Simulation summary

formula; space group; system; method; remark; electron affinity [eV]; expt.
Sc3Sb5Te12; -; two-dimensional (2D) nanosheet; r²SCAN+rVV10; doubtful; 4.47; -
2H-tungsten(IV) telluride; P6_3/mmc; two-dimensional (2D) nanosheet, 2 layers; HSE; -; 3.51; -
rhombohedral CdPbTe2 (11-20) surface; R-3m; 8.8 Å film; HSE; -; 3.92; -
trigonal In3PAs2 (11-20) surface; P3m1; 4.3 Å film; GGA-PBE; -; 3.46; -
MgCd2ZnS2O2; Amm2; (110) surface, 3.5 Å film; GGA-PBE; -; 3.51; -
PtSnSe4; -; two-dimensional (2D) nanosheet, under -2% of biaxial strain in its plane; r²SCAN+rVV10; -; 4.66; -
tetragonal Pb2SSe (110) surface; P4mm; 9.2 Å film; GGA-PBE; -; 3.66; -
black arsenic; -; two-dimensional (2D) nanosheet, 1 layer; DFT-LDA; -; 4.13; -
orthorhombic stannous selenide; Pnma; two-dimensional (2D) nanosheet, 2 layers; optB88-vdW; -; 3.68; SnSe (orthorhombic (GeS-type, Pnma)): electron affinity = 4.03 eV ((100) face, photoemission plus optical absorption)
α-germanium(II) selenide; -; two-dimensional (2D) nanosheet, 2 layers; PBE0@PBE; -; 3.01; GeSe (Pnma): electron affinity = 4.27 eV (ionisation energy less the band gap)
BiSb3Se2Te4; -; neutral selenium vacancy (V(Se)) (next to 1 Bi and 5 Sb) in a sheet, 20-atom cell; HSE06@PBE; -; 3.97; -
MgCd3S4; P21/m; (010) surface, 7.6 Å film; r²SCAN; -; 4.41; -